DFT results

Calculations on B2 AlIr with r2SCAN+rVV10 yield a formation energy of -1.0 eV per atom. Experiment gives AlIr (Pm-3m) a formation enthalpy of -185.5 kJ/mol (powder, direct synthesis calorimetry).
With r²SCAN, we obtain for Ta5B12H [P1] (ISPIN = 1) a calculated band gap of 0.0 eV.
With r2SCAN+U, we obtain for a neutral O vacancy in α-NaMnO2 [C2/m] a change of the net moment by a vacancy of 0.00 μB.
Calculations on InSbO4 (indium antimonate) [Cmmm] with r2SCAN+rVV10 yield a magnetic moment of 0.0 μB per atom.
With HSE06, we obtain for KPF6Kr2 [Fm-3m] a calculated band gap of 8.9 eV.
With r2SCAN+rVV10, we obtain for Be2SrN2 [I4/mcm] a volume of 12 Å³ per atom. Experimentally, it has a volume of 11.93 Å³/atom (diffraction).
With RPBE, we obtain for the (001) surface of Li3Ba4SiP2 [Pm] an adsorption energy of whole N2 in RPBE of -0.27 eV.
With HSE06, we obtain for Rb5TeCl3 [R3m] a calculated band gap of 2.4 eV.